First-principles data

## C30H28CuN8O6S2 [P-1], (1-11)-oriented surface, terminated by H (out of C2H2) over H (out of CH), O, half a plane of C4H6, H, C (out of CH), H, H2N, C2H (out of C2H2) and C
r2SCAN+rVV10 results
filled surface-state level above Ev: 0.31 eV
half the trace of the surface stress tensor (tensile positive): 0.1 N/m

## GeAsS [Pnna], Ge vacancy, site 4c at 0.25 0 0.24, in the growth that favours it most
r2SCAN+rVV10 with HSE06 band edges results
remark: further charges may be stable
defect formation enthalpy with the Fermi energy at midgap: 2.14 eV

## monoclinic HfO2 [P21/c], La on Hf's site next to Sc on Hf's site
hybrid DFT (HSE06) results
remark: the host may rearrange around La_Hf–Sc_Hf(0)
binding energy of the complex for (La(Hf)–Sc(Hf))[0] formed from La(Hf)[0] + Sc(Hf)[0] (isolated defects minus complex): 1.26 eV

## BaIn4 [I4/mmm], (001)-oriented surface, terminated by half a plane of Ba over In
DFT (r2SCAN) results
workfunction: 3.0 eV

## Ca2Ru2O7 [Ima2], (101) surface, ending in half a plane of O over O and 2 O
DFT (r2SCAN) results
surface energy averaged over both terminations: 1.11 J/m²
mean surface stress (fxx + fyy)/2 (tension positive): 1.0 N/m

## La2Fe2Si2C [C2/m], (20-1) surface, ending in Si over Fe
DFT (r2SCAN) results
sphere-integrated magnetic moment of the topmost iron atoms: 1.76 μ_B

## Ca4AsPO [I4mm], arsenic monovacancy, growth conditions most conducive to defect formation
r2SCAN with HSE06 band edges results
remark: further charges may be stable
defect formation enthalpy with the Fermi energy at midgap: 0.13 eV

## 3R-AgGaO2
DFT (r2SCAN) results
volume: 12 Å³/atom
experimental value: AgGaO2 (Pna21): volume = 13.59 Å³/atom (293 K, diffraction)